Simulation summary

rock-salt ZrS (Fm-3m); PBEsol; mean atomic volume: 17 Å³/atom; vs experiment: ZrS (P4/nmm): volume 19.88 Å³/atom (diffraction)
Ni3VCrSb4 (P63/mmc); PBE; largest on-site spin moment: 1.450 Bohr magnetons
chalcopyrite AgInSe2, under biaxial strain of +2% in the (001) plane; PBEsol; E_strain: 2.741 meV/atom; average in-plane normal stress (+ tensile, − compressive): 0.797 GPa
AlSb, 1.5 GPa; GW (G0W0 from PBE); calculated minimum vertical band gap: 2.436 eV; vs experiment: AlSb (F-43m): smallest direct gap 2.22 eV (single crystal, 300 K, p-type, electroreflectance)
ScIn2AlO6 (R3); r²SCAN; mean atomic volume: 11 Å³/atom
MgLa2Ni2 (P4/mbm); PBE; magnetic moment: 0.0 μB per atom
CrTi6C4Al (#187); PBE; formation energy from the elements: -0.7 eV/atom
chalcopyrite CuGaSe2; PBEsol; bulk modulus B0: 72 GPa; vs experiment: bulk modulus 71 GPa (chalcopyrite)
LiCo4PBi2 (P4/mmm); WC (remark: doubtful); density of states N(E) averaged over approximately EF ± 0.2 eV: 1.111 states/eV per atom
ordered HfS1.5Se0.5 (#156); PBE+D3(BJ); bulk modulus B0: 39 GPa
CdSiO3 (#31), 2 GPa; MACE-MPA-0 (machine-learned potential); mean atomic volume: 13 Å³/atom; vs experiment: CdSiO3 (P21/c) at ambient pressure: volume 12.62 Å³/atom (293 K, diffraction)
MgAl2O4 (#160), under biaxial strain of -1% in the (0001) plane; rigid-ion Morse (force field); E_strain: 2.531 meV/atom; average in-plane normal stress (+ tensile, − compressive): -4.425 GPa
PtNiGe2 (#14), -1.2% [001] uniaxial strain; PBEsol; density of states N(E) averaged over approximately EF ± 0.4 eV: 0.303 states/eV per atom; E_strain: 1.025 meV/atom; uniaxial tensile stress (negative in compression): -1.893 GPa
SrZrO3 (P4mm), at 6 GPa; PET-OMat-S (machine-learned potential); mean atomic volume: 14 Å³/atom; vs experiment: SrZrO3 (Pnma) at ambient pressure: volume 13.79 Å³/atom (diffraction)
LiIn3 (#221); PW91; speed of sound (longitudinal, polycrystalline): 2.656 km s⁻¹; polycrystalline transverse sound velocity: 1.212 km s⁻¹; elastic Debye temperature θD: 140.5 K
ordered Si0.5Ge0.5 (#40), +1.6% [100] uniaxial strain; GFN1-xTB (tight binding); lowest zone-center optical phonon frequency (negative if imaginary): 59.58 cm^-1